Simulation summary

At the DFT-PBEsol level, scandium yttrium nitride (ScYN2) (space group No. 160) (on the lattice of ScInN2) shows a nearest-neighbor distance averaged over all atoms of 2.072 angstrom and a mean distance d_avg of the 4 nearest atoms from the Y site of 2.173 angstrom.
At the DFT-PBE level, ordered Hf0.5Ti0.5N (space group No. 129) (2 + 2 superlattice) shows an average DOS within approximately ±0.4 eV of the Fermi level of 0.391 states/eV per atom.
At the DFT-PBEsol level, Pt7Li (space group Fm-3m) shows an average DOS within approximately ±0.2 eV of the Fermi level of 1.061 states/eV per atom.
According to DFT-PBEsol, lithium barium arsenide (LiBaAs) (space group No. 187) (at 1 GPa) has a hole effective mass (harmonic mean over directions) of 0.127 mₑ.
At the DFT-PBEsol level, Mg4Ag3PdSb4 (space group P-43m) shows a calculated density of 6.391 g/cc, a nearest-neighbor distance averaged over all atoms of 2.735 angstrom, an a-axis length of 6.411 angstrom, an average bond length from Pd to its 8 closest atoms of 2.719 angstrom and an average bond length from Ag to its 8 closest atoms of 2.796 angstrom.
According to DFT-r2SCAN, CsCl-type LiAg (space group Pm-3m) (-1% biaxial strain in the (110) plane) has a lowest ω_opt(Γ) (< 0 if imaginary) of 318.3 1/cm.
At the DFT (LDA) level, NiGa2 (space group P-3m1) (on the lattice of NiAl2) shows an average DOS within approximately ±0.2 eV of the Fermi level of 0.401 states/eV per atom.
According to DFT-PBEsol, rock-salt ScN (space group No. 225) (at 6 GPa) has an average DOS within approximately ±0.2 eV of the Fermi level of 0.032 states/eV per atom.
According to DFT-r2SCAN, cesium mercury fluoride (CsHgF3) (space group No. 221) (on the lattice of CsCdF3) (remark: doubtful) has a hole effective mass (harmonic mean over directions) of 0.809 mₑ.
According to PBE0@PBE, hafnium platinum silicide (HfPtSi) (space group No. 216) (+0.75% biaxial strain in the (111) plane) has a theoretical band-gap energy of 2.10 eV.
According to DFT-PBEsol, hcp Sc (space group No. 194) has an average DOS within approximately ±0.2 eV of the Fermi level of 1.932 states/eV per atom, a mean Fermi speed of 2.368 10⁵ m/s, a Voigt–Reuss–Hill shear modulus of 34.40 GPa, an aggregate Young's modulus Y (VRH) of 85.98 GPa, a C11 of 106.8 GPa and a C12 of 39.11 GPa. Experimentally, Sc (P63/mmc) has a shear modulus of 29.1 GPa (hexagonal), a Young's modulus of 74.4 GPa (hexagonal), a C11 of 99.3 GPa (α, hcp, 300 K) and a C12 of 45.7 GPa (hcp, single crystal, 298 K).
At the DFT-PBEsol level, rubidium yttrium sulfide (RbYS2) (space group No. 166) (-3% biaxial strain in the (0001) plane) shows an a-axis length of 3.896 angstrom, a c-axis lattice parameter of 23.08 angstrom, a calculated density of 3.915 g/cc, a nearest-neighbor distance averaged over all atoms of 2.844 angstrom, a distance from sulfur to the closest atom in its first coordination shell of 2.712 angstrom and a first-shell S bond distance (max.) of 2.712 angstrom. As measured, unstrained RbYS2 (R-3m) has a = 4.044 Å (X-ray diffraction).